Calculated properties

When HfTa2MoC3 [R3m] is calculated with PBEsol, the mean atomic volume is 12 Å3/atom.
We ran SevenNet-l3i5 (machine-learned potential) on Mn₃SnC [Cmcm] and found that its mean atomic volume is 12 Å3/atom.
We ran SevenNet-0 (machine-learned potential) on LaAgCuGe₂ [I4̄m2] and found that its mean atomic volume is 20 Å3/atom.
When DyRuAsO [P4/nmm] is calculated with PBEsol, the mean atomic volume is 16 Å3/atom. As measured, it has a volume of 16.20 Å³/atom (295 K, diffraction).
When ordered BiAl₀.₇₅Ga₀.₂₅O₃ [P2] is calculated with r2SCAN, the mean atomic volume is 14 Å3/atom.
We ran r2SCAN on Ta₂Nb₅V₅ [P2/m] and found that its mean atomic volume is 16 Å3/atom.
We ran HSE06 on Zr₂RuOsFe₂Sn₂ [P4̄2m] and found that its mean atomic volume is 16 Å3/atom.
We ran PBEsol on ordered Hf₂Zr₁.₅Ti₁.₅Cu [R3̄m] and found that its mean atomic volume is 19 Å3/atom.